Calculated properties

According to DFT (r2SCAN), MnHfN2 (#156) (in the ZnHfN2 lattice) (remark: without LO-TO splitting) has a highest optical phonon frequency at Γ of 694 cm^-1.

According to SevenNet-l3i5 (machine-learned potential), Hf2ZrCN2 (#156) (+1.5% uniaxial deformation along [11-20]) (remark: without LO-TO splitting) has a highest optical phonon frequency at Γ of 542 cm^-1.

At the hybrid DFT (HSE06) level, CV2 (#164) (+1% uniaxial deformation along [0001]) (remark: without LO-TO splitting) shows a highest optical phonon frequency at Γ of 701 cm^-1.

According to MACE-MPA-0 (machine-learned potential), Al3RhGa2 (#71) (remark: without LO-TO splitting) has a highest optical phonon frequency at Γ of 317 cm^-1.

At the HISS level, Ta2PtGa3 (#166) (remark: without LO-TO splitting) shows a highest optical phonon frequency at Γ of 356 cm^-1.

According to hybrid DFT (HSE06), δ′-NbN (P63/mmc) (-1.6% uniaxial strain along [0001]) (remark: without LO-TO splitting) has a highest optical phonon frequency at Γ of 710 cm^-1.

According to DFT (PBEsol), Pb5Se4Te (C2/m) (+1.5% uniaxial strain along [001]) (remark: without LO-TO splitting) has a highest optical phonon frequency at Γ of 133 cm^-1.

According to HSE06+D3(BJ), ZrSnS4 (#10) (remark: without LO-TO splitting) has a highest optical phonon frequency at Γ of 353 cm^-1.

According to PET-OMAD-S (machine-learned potential), Ag4Al (#71) (remark: without LO-TO splitting) has a highest optical phonon frequency at Γ of 220 cm^-1.

At the DFT (PBEsol) level, BaLaPd2P2 (#164) (P = 1.5 GPa) (remark: without LO-TO splitting) shows a highest optical phonon frequency at Γ of 300 cm^-1.

At the MACE-MPA-0+D3(BJ) (machine-learned potential) level, In2Ga5P7 (#160) (remark: without LO-TO splitting) shows a highest optical phonon frequency at Γ of 374 cm^-1.

At the EAM (force field) level, L12 Pt3Ag (Pm-3m) (-1.6% uniaxial strain along [001]) (remark: without LO-TO splitting) shows a highest optical phonon frequency at Γ of 190 cm^-1.

Experimentally, ZnTe (zinc blende, F-43m) has a highest zone-centre phonon of 177 cm⁻¹ (single crystal, 300 K, off-resonance Raman). According to rev-vdW-DF2, zinc telluride (ZnTe) (#164) (remark: without LO-TO splitting) has a highest optical phonon frequency at Γ of 174 cm^-1.

At the PET-OMat-S (machine-learned potential) level, GdNi4Sn (#65) (remark: without LO-TO splitting) shows a highest optical phonon frequency at Γ of 296 cm^-1.

At the DFT (PBEsol) level, Ir5Ru3 (#123) (remark: without LO-TO splitting) shows a highest optical phonon frequency at Γ of 243 cm^-1.

According to DFT (LDA), Ag2ZnPbS4 (#82) (remark: doubtful: differences from other cells or methods may come from unequal k-meshes, smearings or other settings; without LO-TO splitting) has a highest optical phonon frequency at Γ of 311 cm^-1.

Measurements on BiSeBr (Pnma) find a highest zone-centre phonon of 180 cm⁻¹ (film, Raman). According to rVV10, bismuth selenobromide (BiSeBr) (#186) (remark: without LO-TO splitting) has a highest optical phonon frequency at Γ of 180 cm^-1.

According to DFT (r2SCAN), Cs2SrOsO6 (#225) (remark: without LO-TO splitting) has a highest optical phonon frequency at Γ of 821 cm^-1.

According to DFT (PBEsol), ZrIrCu (Cmcm) (at 5 GPa) (remark: without LO-TO splitting) has a highest optical phonon frequency at Γ of 250 cm^-1.

According to hybrid DFT (HSE06), Sr4SiGeO8 (#22) (remark: without LO-TO splitting) has a highest optical phonon frequency at Γ of 889 cm^-1.

Measurements on Se (P3121) find a highest zone-centre phonon of 237 cm⁻¹ (trigonal, A1 mode, Raman scattering). According to r2SCAN+D3(BJ), trigonal Se (P3121) (remark: doubtful: it relaxed to a cell whose proportions differ from the given one's by over 8%; without LO-TO splitting) has a highest optical phonon frequency at Γ of 235 cm^-1.

At the PET-MAD-S 1.6 (machine-learned potential) level, InGaAl2Sb4 (Amm2) (remark: without LO-TO splitting) shows a highest optical phonon frequency at Γ of 313 cm^-1.

At the DFT (PBEsol) level, CdHg2ZnTe4 (#115) ((110)-plane biaxial strain: -1%) (remark: without LO-TO splitting) shows a highest optical phonon frequency at Γ of 173 cm^-1.

According to DFT (PBEsol), Ca2H3Br (#164) (remark: without LO-TO splitting) has a highest optical phonon frequency at Γ of 1062 cm^-1.